Ga4PtCu3 (P4/mmm) was studied in DFT-r2SCAN, where its calculated bandgap equals 0.00 eV. Sc2Hg2Ag2TeS5 (P1) was studied in HISS, where its calculated bandgap equals 1.92 eV. GaAg3 (P-6m2) was studied in N12-SX, where its calculated bandgap equals 0.00 eV. SnYRbBr6 (P312) was studied in HSE03, where its calculated bandgap equals 4.12 eV. Nb3ZrC4 (Cmmm) was studied in DFT (LDA), where its calculated bandgap equals 0.00 eV. GaScAl2N4 (R3m) was studied in DFT-HSE06, where its calculated bandgap equals 2.55 eV. alpha-bismuth iron oxide was studied in DD-PBE0, where its calculated bandgap equals 2.06 eV. Within BEEF-vdW, Ti4GaSi (I422) is found to have a calculated bandgap of 0.00 eV. Cs2H2FCl3 (Fmm2) (+1.2% uniaxial strain along [100]) was studied in AM05, where its calculated bandgap equals 5.00 eV. Within PBEsol+SOC, Cr7Mn (I4/mmm) is found to have a calculated bandgap of 0.00 eV. Li2H6S3O (Cm) was studied in HSE06+D3, where its calculated bandgap equals 4.82 eV. Within MS-B86bl, ZnCd2MgTe4 (I-4) is found to have a calculated bandgap of 1.43 eV. Within optB88-vdW, Ga2Ag3Ca (Cmmm) (-2% isotropic strain within the (001) plane) is found to have a calculated bandgap of 0.00 eV. VO2At (Cmcm) (on the lattice of TaO2At) was studied in HSE06+D3(BJ), where its calculated bandgap equals 0.00 eV. Rh4IrAl5 (P4/mmm) was studied in mBEEF, where its calculated bandgap equals 0.00 eV. V4SnN2O (P-6m2) (on the lattice of Ti4SnN2O) was studied in HSE12s, where its calculated bandgap equals 0.00 eV. Zn2CdS2Se (C222) (+0.5% isotropic strain within the (001) plane) was studied in DFT-r2SCAN, where its calculated bandgap equals 1.36 eV. two-layer pseudowollastonite (monocalcium silicate) (uniaxially strained by +2.4% along [001]) was studied in DFT-HSE06, where its calculated bandgap equals 6.49 eV. ZnBeS2 (P-4m2) was studied in DD-r2SCANH, where its calculated bandgap equals 4.60 eV. Tl2PdHgI6 (C2/m) was studied in DFT-HSE06, where its calculated bandgap equals 2.02 eV. Within DFT-HSE06, 2H-copper aluminum dioxide (P63/mmc) (-2.4% isotropic strain within the (11-20) plane) is found to have a calculated bandgap of 3.71 eV. Mg4NaSb3 (R-3m) was studied in evGW0@r2SCAN, where its calculated bandgap equals 1.35 eV. LaCaBa10 (I4/mmm) (-2% isotropic strain within the (100) plane) was studied in DFT-HSE06, where its calculated bandgap equals 0.00 eV. Within HSE12s+SOC, TiW3C2Si2 (P3m1) is found to have a calculated bandgap of 0.00 eV. Within GAM, Al2Ti (P2/m) is found to have a calculated bandgap of 0.00 eV. shirokshinite (Mg2NaKSi4O10F2) (-4.5% [100] uniaxial strain, lateral dimensions fixed) was studied in DFT-r2SCAN, where its calculated bandgap equals 6.28 eV. Within DD-RSH-CAM, HZnOF (Pnma) is found to have a calculated bandgap of 7.72 eV. Measurements on HZnOF (Pna21) find an optical gap of 3.25 eV (298 K, indirect transition assumed in Tauc analysis, UV-Vis Tauc plot). Au4Ca4AsP3 (Imm2) was studied in vdW-DF3-opt2, where its calculated bandgap equals 0.00 eV. Within DFT-HSE06, Sc4As3S (Cmmm) (using the Sc4As3Se cell parameters) is found to have a calculated bandgap of 0.00 eV. Al2GaN3 (Imm2) was studied in DFT-r2SCAN, where its calculated bandgap equals 3.83 eV. Experimentally, Al2GaN3 (alloy, P63mc) has a band gap of 4.87 eV (film, optical transmittance and reflectance). Li2MgSiSe4 (Pmn21) was studied in DFT-PBEsol, where its calculated bandgap equals 2.41 eV. chalcopyrite cadmium tin diphosphide was studied in DFT-HSE06, where its calculated bandgap equals 1.18 eV. When CdSnP2 (I-42d) is measured, the band gap is 1.17 eV (chalcopyrite).